Simulation summary

r²SCAN gives B2 ScCu [Pm-3m] a formation energy from the elements of -0.28 eV/atom. rev-vdW-DF2 predicts that full-Heusler Ru2TiGe has a formation energy from the elements of -0.68 eV/atom. In the lab, IrSi (Pnma) shows a formation enthalpy of -129 kJ/mol, or -0.667 eV per atom. r2SCAN0 gives MnP-type IrSi [Pnma] a formation energy from the elements of -0.95 eV/atom. Experiment gives SrB4O7 (Pmn21) a formation enthalpy of -3332.6 kJ/mol, or -2.8783 eV/atom (orthorhombic, 298 K). revPBE+D3 gives orthorhombic strontium tetraborate [Pmn21] a formation energy from the elements of -2.57 eV/atom. optB86b-vdW predicts that trigonal SrMn2As2 [P-3m1] has a formation energy from the elements of -0.58 eV/atom. In experiments on FeAl2O4 (Fd-3m), the formation enthalpy is -2.91 eV/atom (298 K). BEEF-vdW, with its ensemble's spread predicts that hercynite (iron(II) aluminate) has a formation energy from the elements of -2.44 eV/atom. HSE06+D3 predicts that orthorhombic LuCoC2 [Amm2] has a formation energy from the elements of -0.25 eV/atom. In the lab, CoAl (Pm-3m) shows a formation enthalpy of -108.4 kJ/mol (B2). LDA predicts that CsCl-type cobalt aluminide has a formation energy from the elements of -0.68 eV/atom. As measured, AsI3 (R-3) has a formation enthalpy of -58.2 kJ/mol, or -0.151 eV/atom (D0_5, trigonal, 298 K). HSEsol gives rhombohedral arsenic(III) iodide [R-3] a formation energy from the elements of -0.20 eV/atom. r2SCAN+rVV10, corrected for spin-orbit coupling gives rock-salt strontium telluride [Fm-3m] a formation energy from the elements of -2.03 eV/atom. rVV10 gives ZnIn2Te4 [I-4] a formation energy from the elements of -0.34 eV/atom. PBE+U predicts that NdVO4 [I41/amd] has a formation energy from the elements of -3.15 eV/atom.